Computed values

At the PBEsol level, Zn3S2Se (P3m1, trigonal) (remark: without LO-TO splitting) shows a highest optical phonon frequency at Γ of 334 cm⁻¹.
At the PBEsol level, GaAl3As4 (Amm2) (+2.4% biaxial strain in the (100) plane, other dimensions held) (remark: without LO-TO splitting) shows a highest optical phonon frequency at Γ of 359 cm⁻¹.
At the PBEsol level, GaBP2 (P-4m2, tetragonal) (remark: without LO-TO splitting) shows a highest optical phonon frequency at Γ of 674 cm⁻¹.
According to PET-OMat-S (machine-learned potential), HfCuAl (F-43m) (remark: without LO-TO splitting) has a highest optical phonon frequency at Γ of 282 cm⁻¹.
According to vdW-DF, Sn2Si3Ge5 (I-4m2, tetragonal) (remark: without LO-TO splitting) has a highest optical phonon frequency at Γ of 358 cm⁻¹.
At the SevenNet-0 (machine-learned potential) level, α-Ti (-2.4% equibiaxial strain in (0001)) (remark: without LO-TO splitting) shows a highest optical phonon frequency at Γ of 81 cm⁻¹.
At the PBE+D3(BJ) level, Li2ClF (P4/mmm, tetragonal) ([100] axis strained uniaxially by -1.5%) (remark: doubtful; without LO-TO splitting) shows a highest optical phonon frequency at Γ of 521 cm⁻¹.
At the PBEsol level, WMoN2 (Pmc21) (remark: without LO-TO splitting) shows a highest optical phonon frequency at Γ of 656 cm⁻¹.
At the r²SCAN level, HgCdSeTe (Pmm2, orthorhombic) (remark: without LO-TO splitting) shows a highest optical phonon frequency at Γ of 168 cm⁻¹.
At the GFN1-xTB (tight binding) level, CuPt-ordered GaAlAs2 (R3m) (+3% uniaxial strain along [0001], other dimensions held) (remark: without LO-TO splitting) shows a highest optical phonon frequency at Γ of 307 cm⁻¹.
At the r2SCAN+D3(BJ) level, HgZnS2 (P63mc, hexagonal) (remark: without LO-TO splitting) shows a highest optical phonon frequency at Γ of 345 cm⁻¹.
Measurements on Pb0.5Sn0.5Te (alloy, cubic rocksalt, Fm-3m) find a highest zone-centre phonon of 29.04 cm⁻¹ (5 K, inelastic neutron scattering). At the PBEsol level, PbSnTe2 (R-3m, rhombohedral) (remark: without LO-TO splitting) shows a highest optical phonon frequency at Γ of 110 cm⁻¹.
At the PBEsol level, AlTaO4 (Pbcn, orthorhombic) (-0.8% equibiaxial strain in (010)) (remark: without LO-TO splitting) shows a highest optical phonon frequency at Γ of 864 cm⁻¹.
At the Stillinger-Weber (force field) level, a sheet of WMoTe4 (+1.6% biaxial strain in its plane) (remark: without LO-TO splitting) shows a highest optical phonon frequency at Γ of 316 cm⁻¹.
At the PBE level, InAlPAs (P3m1, trigonal) (uniaxial [11-20] strain of +4.5%, laterally clamped) (remark: without LO-TO splitting) shows a highest optical phonon frequency at Γ of 346 cm⁻¹.
At the SevenNet-0 (machine-learned potential) level, Ta3V7Ge6 (P-62m, hexagonal) (remark: without LO-TO splitting) shows a highest optical phonon frequency at Γ of 257 cm⁻¹.
At the PBE level, Sc2GeSiO7 (Cm) (at 12 GPa) (remark: without LO-TO splitting) shows a highest optical phonon frequency at Γ of 1090 cm⁻¹.
According to r²SCAN, a sheet of CrBr3 (remark: without LO-TO splitting) has a highest optical phonon frequency at Γ of 314 cm⁻¹.
At the SevenNet-0 (machine-learned potential) level, YRuBi (F-43m, cubic) (remark: without LO-TO splitting) shows a highest optical phonon frequency at Γ of 136 cm⁻¹.
At the EAM (force field) level, Fe2Pt3Pd3 (P4mm, tetragonal) (remark: without LO-TO splitting) shows a highest optical phonon frequency at Γ of 224 cm⁻¹.
According to PBE+D3(BJ), Al3B3N5P (P3m1, trigonal) (remark: without LO-TO splitting) has a highest optical phonon frequency at Γ of 1124 cm⁻¹.
According to PET-OMAD-S (machine-learned potential), WP (P-6m2) (remark: without LO-TO splitting) has a highest optical phonon frequency at Γ of 405 cm⁻¹.
According to r2SCAN+D3(BJ), Ga3AlAs4 (P-4m2) (remark: without LO-TO splitting) has a highest optical phonon frequency at Γ of 390 cm⁻¹.
Experimentally, unstrained In2S3 (tetragonal defect spinel, I41/amd) has a highest zone-centre phonon of 367 cm⁻¹ (Raman scattering). According to MACE-MPA-0 (machine-learned potential), corundum-type In2S3 (+0.8% equibiaxial strain in (0001)) (remark: without LO-TO splitting) has a highest optical phonon frequency at Γ of 305 cm⁻¹.
According to PET-MAD-S 1.6 (machine-learned potential), SnGeO4 (Cmmm, orthorhombic) ([100] axis strained uniaxially by +1.5%) (remark: without LO-TO splitting) has a highest optical phonon frequency at Γ of 792 cm⁻¹.
At the EAM (force field) level, antifluorite Mg2Pb ([110] axis strained uniaxially by -1%) (remark: without LO-TO splitting) shows a highest optical phonon frequency at Γ of 159 cm⁻¹.
According to MACE-MPA-0 (machine-learned potential), CoCu (R-3m, rhombohedral) (remark: without LO-TO splitting) has a highest optical phonon frequency at Γ of 251 cm⁻¹.
According to PBEsol, ReO3-type AlF3 (ε_biax = +1.5% in the (111) plane, all other strains zero) (remark: without LO-TO splitting) has a highest optical phonon frequency at Γ of 616 cm⁻¹.
As measured, Ge (diamond type, Fd-3m) has a highest zone-centre phonon of 301 cm⁻¹ (Raman scattering). According to LDA, Ge (Ia-3, cubic) (remark: without LO-TO splitting) has a highest optical phonon frequency at Γ of 256 cm⁻¹.
According to Stillinger-Weber (force field), Zn2SeTe (R3m, rhombohedral) (ε_biax = +1.5% in the (0001) plane, all other strains zero) (remark: without LO-TO splitting) has a highest optical phonon frequency at Γ of 305 cm⁻¹.
According to r²SCAN, SnSiGe2 (P-4m2, tetragonal) (uniaxial [001] strain of +3.6%, laterally clamped) (remark: without LO-TO splitting) has a highest optical phonon frequency at Γ of 365 cm⁻¹.
According to r²SCAN, TiNiSi (F-43m, cubic) (remark: without LO-TO splitting) has a highest optical phonon frequency at Γ of 342 cm⁻¹.